Al2BiSbO8 (Immm) | vdW-DF-C09 | enthalpy of formation -2.0 eV per atom
Zr₃Ag (Pm3̄n) | r²SCAN-L | average volume per atom 21 Å3/atom; vs measured: Zr3Ag (P4/mmm): volume = 20.78 Å³/atom (diffraction)
HfZr3 (Pmm2) | DFT (PBEsol) (remark: without LO-TO splitting) | highest phonon wavenumber at q = 0 (without LO–TO splitting) 185 1/cm
Zr₆NiInGa (P6̄) | HSE12 | DOS near E_F (about ±0.4 eV) 0.742 states/eV per atom | arithmetic mean of the Voigt and Reuss shear moduli 65.29 GPa | polycrystalline Young's modulus (Hill) 165.1 GPa | ω_max(Γ) of the simulation cell 221.8 1/cm | energy relative to the composition-weighted average of Zr₆NiIn₂ and Zr₆NiGa₂ in their P6̄2m forms -0.868 meV per atom | ν_VRH 0.265
Te₂Se (P6₃mc), +3% uniaxial strain along [1-100] | PET-OMat-S+D3(BJ) (machine-learned potential) | softest optical mode frequency at q = 0 (negative if unstable) 23.27 1/cm
GaAl₃As₂Sb₂ (P3m1) | HSE03 | calculated band gap 0.3 eV
In3Al3Sb2As4 (P3m1) | rMS-RPBEl | calculated smallest direct gap 0.286 eV
LuRuIrGa2 (I-4m2) | hybrid DFT (HSE06) | average volume per atom 18 Å3/atom
Cs2Li4Br3Cl3 (I222) | DFT (LDA) | average volume per atom 25 Å3/atom
Rb₃AuBr₂ (I4/mmm) | DFT (r2SCAN) | average volume per atom 42 Å3/atom
C15 Cr2Zr (Fd-3m) | LDA (VWN) | calculated band gap 0.0 eV
InAu₅Al (P4/mmm) | PET-OMat-S (machine-learned potential) | average volume per atom 19 Å3/atom
Ba₂Sr₃Pd (Immm), -0.8% biaxial strain in the (001) plane | hybrid DFT (HSE06) | calculated band gap 0.0 eV
NbAu₂ (P6/mmm) | DFT (r2SCAN) | softest optical mode frequency at q = 0 (negative if unstable) 58.36 1/cm
RuAl₃ (P3̄m1) | M06-SX | DOS near E_F (about ±0.2 eV) 0.363 states/eV per atom
CsH2SI (Pmma) | hybrid DFT (HSE06) (remark: doubtful: it relaxed to a cell whose proportions differ from the given one's by over 8%) | enthalpy of formation -0.8 eV per atom
ScPdAs (F4̄3m) | DFT (r2SCAN) | softest optical mode frequency at q = 0 (negative if unstable) 176.9 1/cm | directionally averaged lattice thermal conductivity κ_L at 300 K 11.04 W/mK | average lattice thermal conductivity of the isotopically pure crystal at 300 K 11.27 W/mK
TiW₃B₄ (Pmm2) | DFT (PBEsol) | DOS near E_F (about ±0.2 eV) 0.340 states/eV per atom | arithmetic mean of the Voigt and Reuss shear moduli 222.4 GPa | polycrystalline Young's modulus (Hill) 544.0 GPa | ν_VRH 0.223 | longitudinal acoustic velocity (polycrystalline average) 6.900 km/s | transverse elastic wave velocity in the polycrystal 4.120 km/s
TiZrSnS₆ (Cm), -1.6% biaxial strain in the (001) plane | r²SCAN+D3(BJ) | softest optical mode frequency at q = 0 (negative if unstable) 47.17 1/cm
Ti2IrSi3 (P4/mmm) | PBEsol+DMFT | largest persistent d-electron local moment in the paramagnet 0.111 μB | instantaneous d-shell moment (maximum over sites) 1.605 μB | quasiparticle mass enhancement 1/Z 1.108
SrAs₂Sc₂O₇ (R32) | DFT (PBEsol) | Debye temperature (elastic) 246.9 K
Cd₂HgZnSe₄ (Amm2) | DFT (PBEsol) | average volume per atom 27 Å3/atom
NaScAg₂Cl₆ (R3), +1.5% biaxial strain in the (0001) plane | r²SCAN+D3(BJ)-ATM | calculated band gap 3.2 eV
A15 niobium-tin | WC (remark: doubtful: the average over energy may be far from the value at the Fermi level itself, and can even change the other way) | DOS near E_F (about ±0.2 eV) 1.529 states/eV per atom
KLaS2 (P63/mmc) | BEEF-vdW | enthalpy of formation -2.0 eV per atom
CsInCdBr₆ (P312) | LAK (remark: doubtful: it includes the strain energy of another functional's geometry) | enthalpy of formation -1.5 eV per atom
Sr₆Ca₂N₄Se (R3m), +1.6% biaxial strain in the (0001) plane, other dimensions held | DFT (r2SCAN) (remark: without LO-TO splitting) | highest phonon wavenumber at q = 0 (without LO–TO splitting) 422 1/cm
TiZn (P4/mmm) | WC | basal-plane ρλ 5.715 10⁻¹⁶ Ω m² | ρλ along the c-axis 12.87 10⁻¹⁶ Ω m²
Cs2KMoBr3F3 (Fmm2) | DFT (LDA) | net magnetic moment μ 0.3 μB/atom
GaAlB₂N₄ (Cm) | TPSSh | calculated smallest direct gap 4.878 eV
Zr₃Cu₄Ge₂ (P6̄2m) | DFT (PBEsol) | calculated band gap 0.0 eV
indium (In) (Cmcm) | DFT (r2SCAN) (remark: doubtful) | avg. Fermi velocity v_F 13.68 10⁵ m/s | energy per atom referenced to the I4/mmm structure 9.85 meV per atom